Computed values

cubic ordered K2Te0.25Se0.75 [Pm-3m, No. 221]; PBEsol+D3(BJ); transverse elastic wave velocity in the polycrystal 1.832 km s⁻¹; elastic Debye temperature θ_D 185.1 K
trigonal Ba3Zn2Cd [P-3m1, No. 164]; PET-OMAD-S (machine-learned potential); transverse elastic wave velocity in the polycrystal 1.619 km s⁻¹; elastic Debye temperature θ_D 166.2 K
MoPt [Pmma]; PBEsol; transverse elastic wave velocity in the polycrystal 3.110 km s⁻¹; elastic Debye temperature θ_D 419.5 K
SrCaTe2 [P4/mmm]; PET-OMAD-S (machine-learned potential); transverse elastic wave velocity in the polycrystal 2.215 km s⁻¹; elastic Debye temperature θ_D 226.7 K
wurtzite ZnS [P63mc], +2.4% uniaxial strain along [0001]; PBEsol; transverse elastic wave velocity in the polycrystal 2.867 km s⁻¹; elastic Debye temperature θ_D 354.8 K; vs experimental value: unstrained ZnS (F-43m): transverse speed of sound = 2.776 km/s (295 K, Voigt-Reuss-Hill average of measured elastic constants); unstrained ZnS (cubic, F-43m): Debye temperature = 330 K
tetragonal ordered Ba0.375Sr0.625 [I4/mmm, No. 139]; PET-OMAD-S (machine-learned potential); transverse elastic wave velocity in the polycrystal 1.318 km s⁻¹; elastic Debye temperature θ_D 114.8 K
zinc-blende cadmium selenide [F-43m, No. 216]; PBEsol; transverse elastic wave velocity in the polycrystal 1.651 km s⁻¹; elastic Debye temperature θ_D 181.9 K; vs experimental value: CdSe (P63mc): transverse speed of sound = 1.59 km/s, Debye temperature = 181 K
Cd2TeS [P-4m2]; PET-OMAD-S (machine-learned potential); transverse elastic wave velocity in the polycrystal 1.627 km s⁻¹; elastic Debye temperature θ_D 177.2 K
ZnO (zinc oxide), +0.5% equibiaxial strain in (0001); PBEsol; transverse elastic wave velocity in the polycrystal 2.644 km s⁻¹; elastic Debye temperature θ_D 389.4 K; vs experimental value: unstrained ZnO (P63mc): transverse speed of sound = 2.72 km/s, Debye temperature = 416 K
rhombohedral ordered AlP0.5As0.5 [R3m, No. 160]; PBEsol; transverse elastic wave velocity in the polycrystal 3.724 km s⁻¹; elastic Debye temperature θ_D 442.7 K
K4H3Br [Pm-3m]; PBE; transverse elastic wave velocity in the polycrystal 2.305 km s⁻¹; elastic Debye temperature θ_D 246.8 K